Simulation summary

Ga₂SrH₂ in P-3m1, trigonal by HSEsol => atomic volume 15.1 Å³/atom; vs measured: volume 15.71 Å³/atom (diffraction)
Al₅Rh in I4/mcm, tetragonal by PET-MAD-S 1.6 (machine-learned potential) => atomic volume 16.4 Å³/atom
enargite-type Cu₃PS₄ by r2SCAN => atomic volume 17.1 Å³/atom; vs measured: volume 17.52 Å³/atom (diffraction)
ordered In₀.₆Ga₀.₄P₀.₄Sb₀.₆ in R3m, rhombohedral by LDA => atomic volume 27.9 Å³/atom